Simulation summary

Ta2O5 (Cmmm, No. 65) (+0.75% strain applied along the [010] axis) was studied in PBE0@PBE, where its calculated Eg (direct) equals 5.242 eV. As measured, unstrained Ta2O5 (Amm2) has a band gap of 4.0 eV (powder, diffuse reflectance). Within DFT (PBEsol), GaSBr (Pmmn, No. 59) is found to have a harmonic average of the effective mass of holes over crystal directions of 0.655 m0. Within DFT (PBE), Ru2CuAl6 (C2/m, No. 12) (under 2.5 GPa) is found to have a volume of 14.0 Å³/atom. ordered In0.5Ga0.5Se (P-6m2, No. 187) was studied in PBE+D3(BJ) (remark: without LO-TO splitting), where its top zone-centre optical mode equals 288 1/cm. Within DFT (PBEsol), B1 InN (in the ZrN lattice) is found to have a polycrystalline shear modulus in the Voigt-Reuss-Hill approximation of 127.7 GPa, a Hill Young's modulus EH of 325.9 GPa, a C11 of 402.6 GPa, a C12 of 162.5 GPa and a C44 of 133.1 GPa. Within SevenNet-0 (machine-learned potential), Ca6O4SeS (P-3m1) (remark: without LO-TO splitting) is found to have a top zone-centre optical mode of 392 1/cm. NbTi3Si2Ge2 (Pmmm, No. 47) (-1% strain applied along the [001] axis) was studied in DFT (r2SCAN), where its volume equals 15.5 Å³/atom. Na2O (Pn-3m, No. 224) was studied in PBEsol0, where its calculated energy gap equals 2.51 eV. Within MACE-MPA-0 (machine-learned potential), alpha-cristobalite SiO2 is found to have a volume of 15.5 Å³/atom. When it is measured, the volume is 14.35 Å³/atom (diffraction). Within PET-OMat-S (machine-learned potential), Co3Ag3Sn2 (Pmm2, No. 25) is found to have a softest optical mode frequency at q = 0 (negative if unstable) of 34.50 1/cm. Sc2InAlN4 (P2/m, No. 10) was studied in DFT (PBE), where its calculated energy gap equals 1.44 eV. Within HSEsol, RbLi2Sb (Fm-3m) is found to have a calculated energy gap of 1.74 eV. D022 NbAl3 (I4/mmm) was studied in DFT (LDA) (remark: without LO-TO splitting), where its top zone-centre optical mode equals 363 1/cm. LiLaCdP2 (Pmmm, No. 47) (under 5 GPa) was studied in MACE-MPA-0 (machine-learned potential), where its volume equals 18.9 Å³/atom. Within DFT (PBEsol), NaLi2 (Fd-3m, No. 227) (under 2.5 GPa) is found to have a length of lattice vector a of 8.077 Å, a crystallographic density Dx of 0.930 g/cm^3, a ⟨dNN⟩ of 3.020 Å and an average Li-site bond length (6 nearest neighbors) of 2.855 Å. LaRu3Si2 (P6/mmm, No. 191) was studied in rVV10, where its calculated energy gap equals 0.00 eV. In the lab, LaRu3Si2 (phase not stated) shows a band gap of 0 eV (a metal, no gap).